Computed values

RbAgSe (P63/mmc)
functional: HLE16
mean electron effective mass: 0.22 electron masses

Cs2Li4Br5Cl (I-42m), +3.6% shear strain between [100] and [001]
functional: DFT (PBEsol)
energy relative to the unstrained cell: 1.392 meV/atom
shear stress: 0.441 GPa

Ba1 Nb1 O6 Sb1 (Cm)
functional: DFT-LDA
calculated band gap: 2.9 eV

zirconia (C2/m)
functional: rigid-ion Morse (force field)
volume: 15 Å³ per atom
experiment: ZrO2 (P21/c): volume = 11.72 Å³/atom (diffraction)

SrTlAlTeSe3 (Aem2)
functional: r2SCAN meta-GGA
mean electron effective mass: 0.18 electron masses

Cs2 H9 Mg3 Rb1 (R3̄m), uniaxial strain ∥ [112̄0]: -3%
functional: DFT (PBEsol)
energy relative to the unstrained cell: 2.195 meV/atom
uniaxial stress, positive in tension: -1.530 GPa

Bi1 Ca1 O6 Sb1 Sr1 (R3)
functional: DFT-LDA
mean electronic relative permittivity: 4.973
long-wavelength refractive index (mean over directions): 2.230
birefringence (extraordinary less ordinary index): -0.106

LiCdIrH6 (F-43m)
functional: revTPSS
hole mass (harmonic mean over directions): 0.791 m_e

Hg2 S3 Se3 Zn4 (P3m1), uniaxial strain ∥ [0001]: +1%
functional: vdW-DF3-opt2
volume: 23 Å³ per atom

Hf1 Se6 Sn1 Zr1 (P312)
functional: r²SCAN+D3(BJ)
volume: 26 Å³ per atom

Au2 Mg1 S4 (I4₁/a)
functional: r2SCAN meta-GGA
volume: 19 Å³ per atom

ordered Ga₀.₅Al₀.₅N (P4̄m2), (001)-plane biaxial strain: -0.8%
functional: DFT (PBEsol)
volume: 11 Å³ per atom

Pd5Ge (C2/m)
functional: r2SCAN meta-GGA
volume: 15 Å³ per atom

NbIr3 (Pm-3m), +0.75% biaxial strain in the (001) plane
functional: r2SCAN meta-GGA
lowest optical phonon at the zone centre (negative if imaginary): 129.8 cm⁻¹

Mg1 Pt2 Ti1 (P4/mmm)
functional: DFT-LDA
net magnetic moment: 0.0 μB per atom

Al3 As4 Ga5 Sb4 (Amm2), uniaxial strain ∥ [100]: -3%
functional: PET-OMat-S (machine-learned potential)
energy relative to the unstrained cell: 6.806 meV/atom
uniaxial stress, positive in tension: -2.768 GPa